Calculated properties

Within harmonic transition-state theory on r2SCAN+rVV10//rev-vdW-DF2, Ti(NH2)Cl2(a) → Ti(NH)Cl2(a) + H(a) on TiN(100)-N/Ti (remark: the same calculation in rev-vdW-DF2 missed its lab check on barriers) is found to have a log10 of the forward rate constant in s⁻¹ (200 °C) of 3.8, a log10 of the forward rate constant in s⁻¹ (300 °C) of 5.3, a log10 of the forward rate constant in s⁻¹ (400 °C) of 6.4 and a log10 of the backward rate constant in s⁻¹ (300 °C, per site at unit coverages) of 6.0.
An O atom (bonded to 4 In; 3.60 Å from the defect) at an O vacancy (charge +2; the missing O was bonded to 3 In; nearest metals In at 2.3 Å, In at 2.5 Å, In at 2.6 Å, In at 2.6 Å and Ga at 3.5 Å) in amorphous In-Ga mixed oxide with a molar In-to-Ga ratio of 3:1 was studied in LAK on r2SCAN geometries (remark: such values missed their lab check; a learned potential made the glass; the sign means little, as η is near 1), where its quadrupole coupling C_Q of ¹⁷O equals -3.09 MHz.
Within RPBE, N substituting for Pt in an off-center position in Pt2Al3 (#164) (remark: not checked against measurements) is found to have a formation energy relative to that of N's most stable site (extreme Pt-rich limit, where a native defect costs no energy) of 0.46 eV, a formation energy relative to that of N's most stable site (extreme Al-rich limit, where a native defect costs no energy) of 0.00 eV and a formation energy relative to that of N's most stable site (chemical potentials midway between their two extremes) of 0.00 eV.
Within r2SCAN ΔSCF on HSE06 geometries, an O atom (bonded to 3 Hf at 1.97 to 2.17 Å; 2.1 Å from the defect's centre; 2.2 Å into the amorphous HfO2 from the interface) at an O vacancy (charge 0; 4.1 Å into the amorphous HfO2 from the interface) in a stack of amorphous HfO2 on amorphous Al2O3 (remark: atoms' shifts narrowly missed their lab check; one small model of the interface) is found to have a core-level O 1s binding-energy shift (relative to the mean line inside the amorphous HfO2 without the defect) of 0.38 eV.
hydrogen interstitial (H_i) in a-In-Ga-Zn-O with In:Ga:Zn = 2:1:3 (162-atom supercell, sample 1) was studied in DFT-r2SCAN (remark: a learned potential made the glass; the activation energy is too high, to judge by measurements), where its long-range migration barrier from the deepest site (charge +1) equals 1.50 eV.
An iron-on-silicon substitution in α-silicon nitride (#159) (6c site, 4-fold coordinated by nitrogen, average site–N distance 1.74 Å) was studied in DFT-HSE06, where its distance from the Fe atom to its nearest neighbour, N (charge +1) equals 1.76 Å, its displacement of the Fe atom from the lattice site (charge +1) equals 0.09 Å, its distance from the Fe atom to its nearest neighbour, N (charge 0) equals 1.83 Å, its displacement of the Fe atom from the lattice site (charge 0) equals 0.06 Å, its distance from the Fe atom to its nearest neighbour, N (charge -1) equals 1.88 Å and its displacement of the Fe atom from the lattice site (charge -1) equals 0.06 Å.
The removal of one surface atom as H2O(g) on F-bearing a-Al2O3 + 5.4 HF(ads)/nm² in a rearranged geometry (1.11 nm² surface cell) was studied in rev-vdW-DF2//r2SCAN+rVV10 (remark: not checked against measurements; a rebuilt layer, which a real surface needn't reach; an upper bound; one patch of a glass that a learned potential made), where its removal energy (at the easiest site found, with any ligands taken from the surface) equals 0.94 eV.
A vanadium-on-aluminum substitution in ruthenium aluminide (RuAl) (#221) was studied in r2SCAN + defect scattering theory (remark: not checked against measurements), where its residual resistivity in the dilute limit equals 3.87 μΩ cm per at.%.
Within r2SCAN with HSE06 band edges, a strontium-on-germanium substitution in zinc-blende Ge0.5Si0.5 (remark: not converged with the cell's size) is found to have a transition level above valence band (0/-1) of 0.46 eV and a transition level below conduction band (0/-1) of 0.63 eV.
Within r2SCAN+rVV10, the Sc-for-Al and O-for-N co-substitution pair at the (10-10) 180° domain wall of wurtzite-structure AlN (IDB* zigzag wall, q = +1, defect sites (0.333, 0.667, 0) and (0.667, 0.333, 0) in the paraelectric reference cell, 93 Å² of wall per defect, wall kept planar as it moves) (remark: not checked against measurements) is found to have a barrier for the same area of wall without the defect of 3.109 eV.
Within rev-vdW-DF2, MoOI3 on Mo(321) (remark: this method missed its lab check; a pose with a barely broken bond is lower; some starts fell apart, so it may be short-lived) is found to have an adsorption energy (negative if bound) of -7.51 eV and a formation energy (against Mo(s), HI(g), H2O(g) and H2(g)) of -8.25 eV.
SiF2_ads → SiF_ads + F_ads on silicon-terminated tetragonal MoSi2(112) was studied in optB88-vdW//rev-vdW-DF2 (remark: not checked against measurements; the surface itself rearranges), where its reaction energy (each species adsorbed separately) equals -0.02 eV.
the gas-phase reaction TaCl4(NEt2) → TaCl3(NEt2) + Cl was studied in a collision-limit estimate on PBE0-D3(BJ) (remark: not checked against measurements), where its log10 of an upper bound on the high-pressure rate constant in s⁻¹ (200 °C) equals -22.6, its log10 of an upper bound on the high-pressure rate constant in s⁻¹ (300 °C) equals -15.7 and its log10 of an upper bound on the high-pressure rate constant in s⁻¹ (400 °C) equals -10.8.
Within RPBE on rescaled rev-vdW-DF2 geometries, subsurface interstitial O under the Co/Si-terminated CoSi(100) surface (1.3 O atoms/nm², most stable site 2.15 to 4.3 Å deep) (remark: the same calculation in rev-vdW-DF2 missed its lab check on pure metals) is found to have an energy relative to O on the surface of 3.55 eV.
Within LAK, body-centered cubic vanadium (remark: not checked against measurements) is found to have a ballistic conductance per area (across the (001) plane) of 2.12 ×10¹⁵ S/m², a ballistic conductance per area (across the (110) plane) of 2.02 ×10¹⁵ S/m², a ballistic conductance per area (across the (111) plane) of 2.03 ×10¹⁵ S/m² and a ballistic conductance per area (mean over all planes) of 2.05 ×10¹⁵ S/m².
lone gold adatom on suspended monolayer 1H-MoS2 with a molybdenum monovacancy (adsorption site, 80-atom periodic sheet) was studied in HSE06+rVV10 on r2SCAN+rVV10 geometries, where its highest filled level relative to the vacuum (on the atom's side) equals -5.91 eV and its lowest empty level relative to the vacuum (on the atom's side) equals -4.95 eV.
Within PBE0-D3(BJ)//ωB97X-D3(BJ), the reactant complex of the gas-phase abstraction Ru(acac)2(CO)2 + H → Ru(CH3C(O)CHC(CH2)O)(acac)(CO)2 + H2 (doublet; acac: acetylacetonate) (remark: not checked against measurements) is found to have an enthalpy at 298 K relative to the separated reactants of -1.3 kJ/mol.
Within PBEsol at r2SCAN's lattice, a hydrogen interstitial defect next to a carbon-on-oxygen substitution in monoclinic gallia (charge +1, at a 3-fold site of O, C1 symmetry, local vibrational mode: the 3rd highest of 4, a bend or wag of H across its bond to O) is found to have a harmonic wavenumber (80-site cell, one k-point) of 1329 cm-1.
Ti4P3 (#220) was studied in rev-vdW-DF2, where its volume equals 14.5 Å³/atom. When it is measured, the volume is 14.65 Å³/atom (diffraction).
the gas-phase reaction SiCl3N(C(CH3)(NCH3))(CH3) → SiCl3NC(CH3)(NCH3) + CH3 was studied in ωB97M-V//PBE0-D3(BJ) (remark: not checked against measurements), where its reaction enthalpy at 298 K equals 361.8 kJ/mol.
the reaction CH3CH(CH3)NCHCNCH(CH3)CH3* → CH3CH(CH3)NCHCNC(CH3)CH3* + H* on Si-terminated NiSi2(111) was studied in optB88-vdW//rev-vdW-DF2 (remark: not checked against measurements), where its reaction energy (each species adsorbed separately) equals 0.33 eV.
Within DFT-HSE06, Sr on W's site in 2H-WS2 (P63/mmc) (remark: a further charge may be stable) is found to have a highest stable charge of 0.00 e.
the aqueous cleavage of the Ge-O bond of Ge(OH)3-OGeH3 (a cluster model of GeO2) by OH⁻ (3 further explicit waters, etchant at 1 mol/L, associative path) was studied in ωB97M-V/C-PCM//B3LYP-D4 (remark: this method missed its lab check), where its Gibbs energy barrier at 25 °C (largest rise from the reactants or any minimum reached first) equals 36.0 kJ/mol and its log10 of the Eyring rate per bond in s⁻¹ (25 °C, 1 mol/L of etchant) equals 6.5.
Within DFT-r2SCAN, an O atom (bonded to 1 In, 2 Ga and 1 Zn; 3.12 Å from the defect) at an O vacancy holding one H (charge +1; as H on metal; the missing O was bonded to 1 In, 1 Ga and 2 Zn; nearest metals Zn at 1.7 Å, Zn at 1.9 Å, Ga at 2.2 Å, In at 2.5 Å and Zn at 3.1 Å) in amorphous InGaZnO4 of low density (4.75 g/cm³) (remark: not checked against measurements; a learned potential made the glass; without the cell's charged background, about 0.2 eV higher per unit of positive charge; with the core hole its sign may differ) is found to have an initial-state O 1s binding-energy shift (relative to its element's mean in the defect-free film) of 0.38 eV and an initial-state O 1s binding-energy shift (relative to the same atom without the defect) of 0.08 eV.
amorphous indium zinc oxide (In:Zn = 1:1 in atomic ratio) with interstitial hydrogen (162-atom supercell, sample 1) was studied in DFT-r2SCAN (remark: a learned potential made the glass; not checked against measurements; the RPA puts such levels lower in energy), where its transition level below conduction band (+1/-1, between each charge's most stable site, counting only the hydride at -1) equals -1.16 eV.
Within PBEsol on HSE06 geometries, a nitrogen-on-oxygen substitution in ferroelectric orthorhombic hafnium dioxide (charge +2, spin 1/2, on the O site with 3 Hf at a mean 2.10 Å, about C1 symmetry, nucleus: Hf with 6 O at 1.99 to 2.28 Å and 1 N at 2.10 Å, 2.1 Å from the atom with the most spin) (remark: the electron may be partly the host's own; the isotropic part lacks core polarization) is found to have an isotropic ¹⁷⁷Hf hyperfine coupling a of -13.6 MHz and an axial ¹⁷⁷Hf hyperfine coupling b (A∥ = a + 2b) of 2.31 MHz.
Within PW6B95-D3(BJ)//ωB97X-D3(BJ), the gas-phase reaction Si(CH3)3(N(CH3)2) + cyclo[OSiH2OSiH2] → Si(CH3)3(OSiH2OSiH2N(CH3)2) (second reactant: a molecular model of a siloxane ring of two Si; surface modeled: silica) (remark: not checked against measurements) is found to have an activation enthalpy at 298 K (from separated reactants, singlet path) of 2.0 kJ/mol.
The reaction NMe2* + H* → HNMe2 (ligand's removal by adsorbed hydrogen; following HNMe2 → NMe2* + H*) on Ir(111) clean surface (1.02 nm² surface cell) was studied in r2SCAN+rVV10 (remark: not checked against measurements), where its activation barrier equals 0.75 eV, its reverse barrier (from the adsorbed products) equals 1.20 eV and its overall barrier (largest rise from any state to a later one, desorption included) equals 1.71 eV.
A surface O atom (bonded to Si, and to Hf of the adsorbate; accepting an H bond from O; 0.6 Å below the adsorbate-free surface's top heavy atom) beside the adsorbed product of the step O-H* + O-Hf(NEtMe)3* → (O)2Hf(NEtMe)2* + HNEtMe (earlier: Hf(NEtMe)4 binds at O-H and loses NEtMe as HNEtMe) on OH-terminated amorphous SiO2 (4.1 OH nm⁻²) (θ = 0.69 nm⁻²) was studied in r2SCAN ΔSCF on r2SCAN+rVV10 geometries (remark: its lab check passed, but had no case like this; one small patch, and a learned potential made the glass; the surface is metastable, as it has a lower form; the product may have lower forms), where its core-level O 1s binding energy (from the vacuum level of the adsorbate-free surface, calibrated to one measured line) equals 537.14 eV, its core-level O 1s binding-energy shift (relative to the substrate's own line) equals -1.06 eV, its initial-state part of the O 1s shift (relative to the substrate's own line) equals -0.45 eV and its final-state (screening) part of the O 1s shift (relative to the substrate's own line) equals -0.61 eV.
Within RPBE//rev-vdW-DF2, an adlayer of CH2CHCH2 on Ru(0001) (1.02 nm² cell) is found to have a mean formation energy per adsorbate (6.9 per nm², against CH4(g) and H2(g)) of 4.25 eV.
Al(CH3CH(CH2)CH3)(N(CH3)2) adsorbed on Al-terminated Al3Ta(110) was studied in rev-vdW-DF2 (remark: this method missed its lab check), where its formation energy (against Al(s), CH4(g), NH3(g) and H2(g)) equals 2.47 eV.
an isolated pair of neutral Zr and Ru atoms (lowest electronic state found, spin-unrestricted) was studied in scalar-relativistic r2SCAN, where its expectation value of S² (0.7 Å apart) equals 2.01, its expectation value of S² (0.8 Å apart) equals 0.26, its expectation value of S² (0.9 Å apart) equals 0.00, its expectation value of S² (1 Å apart) equals 0.00, its expectation value of S² (1.1 Å apart) equals 0.00 and its expectation value of S² (1.2 Å apart) equals 0.18.